Calculated properties

At the GFN1-xTB (tight binding) level, Ti<sub>3</sub>SiC<sub>4</sub> [No. 187] (remark: without LO-TO splitting) shows a top zone-centre optical mode of 684 cm-1.

At the SevenNet-l3i5 (machine-learned potential) level, CuCoAl [No. 189] (remark: without LO-TO splitting) shows a top zone-centre optical mode of 356 cm-1.

At the PET-OMAD-S (machine-learned potential) level, Li3MgTl4 [P-4m2] (remark: without LO-TO splitting) shows a top zone-centre optical mode of 282 cm-1.

According to r2SCAN, InAs (indium(III) arsenide) [No. 186] (on the lattice of InSb) (remark: without LO-TO splitting) has a top zone-centre optical mode of 159 cm-1. Experiment gives unstrained InAs (F-43m) a highest zone-centre phonon of 217 cm⁻¹ (at room temperature, by Raman scattering).

At the PET-OMat-S (machine-learned potential) level, IrNi3Ge2Si2 [Pm] (remark: without LO-TO splitting) shows a top zone-centre optical mode of 384 cm-1.

According to PBEsol, La<sub>4</sub>PTe<sub>2</sub>Se [No. 10] (remark: without LO-TO splitting) has a top zone-centre optical mode of 261 cm-1.

At the r2SCAN+D3(BJ) level, La<sub>2</sub>S<sub>2</sub>Se [No. 166] (remark: without LO-TO splitting) shows a top zone-centre optical mode of 242 cm-1.

At the PET-OMat-S (machine-learned potential) level, KNi<sub>2</sub>IO<sub>6</sub> [No. 146] (remark: not the ground state; without LO-TO splitting) shows a top zone-centre optical mode of 685 cm-1.

At the optB88-vdW level, CSe2 [P42/mnm] (at 4.5 GPa) (remark: without LO-TO splitting) shows a top zone-centre optical mode of 1242 cm-1.

According to MACE-MPA-0 (machine-learned potential), K<sub>2</sub>ZrTaN<sub>6</sub> [No. 225] (remark: without LO-TO splitting) has a top zone-centre optical mode of 705 cm-1.

According to MACE-MPA-0 (machine-learned potential), BaZrPd2Sb2 [P-3m1] (remark: without LO-TO splitting) has a top zone-centre optical mode of 148 cm-1.

According to PET-OMat-S (machine-learned potential), MgMnRu<sub>4</sub>Ga<sub>2</sub> [No. 123] (remark: without LO-TO splitting) has a top zone-centre optical mode of 335 cm-1.